First-principles data

1. Sc$_2$InAlN$_4$ (scandium indium aluminum nitride) (space group No. 12): PBE shortest bond length from N to its first coordination sphere 2.151 Å, distance from N to its farthest first-shell neighbor 2.328 Å
2. PZT 50/50 (space group No. 25): AM05+U atomic volume 13.7 Å³/atom
3. Ba2FeNbO6 (space group Amm2), +1.6% biaxial strain in the (001) plane: SevenNet-0 (machine-learned potential) atomic volume 14.4 Å³/atom
4. TaNbMo$_2$Se$_8$ (tantalum niobium molybdenum selenide), 2D slab, in-plane uniaxial ε = -0.75%, ⊥ shortest lattice translation: GFN1-xTB (tight binding) strain energy E$_s$ 0.345 meV/atom, 2D uniaxial stress σ (positive in tension) -0.526 N/m
5. ordered Mg$_{0.125}$Zn$_{0.875}$O (space group No. 8): PBEsol shortest bond length from Mg to its first coordination sphere 1.960 Å, distance from Mg to its farthest first-shell neighbor 1.977 Å
6. ScTaCl$_8$ (scandium tantalum chloride) (space group No. 3), +2% equibiaxial strain in (001): optB88-vdW strain energy E$_s$ 2.630 meV/atom, average in-plane stress (tensile positive) 0.748 GPa
7. Mg2SiGeO6 (space group R3): PBE hole effective mass (harmonic mean over directions) 2.305 m_e
8. ordered Hf$_{1.5}$Zr$_{1.5}$C$_2$ (space group No. 156), lattice parameters set to Hf$_3$Ti$_3$C$_4$ values: r2SCAN DOS within ~0.2 eV of E$_F$ 0.198 states/eV per atom
9. Sr$_2$Ni$_2$Zn$_5$F$_{18}$ (strontium nickel zinc fluoride) (space group No. 2): PBE+U largest atomic spin magnetic moment 1.840 μ_B
10. FeCoNi2 (space group Pmm2), -1.2% biaxial strain in the (100) plane: PBEsol atomic volume 10.5 Å³/atom
11. HfZrO4 (space group R-3m), at 1.5 GPa: SCAN atomic volume 10.7 Å³/atom
12. L12 Fe$_3$Ge: PBE atomic volume 12.0 Å³/atom [measured: Fe3Ge (P63/mmc): volume = 12.21 Å³/atom (diffraction)]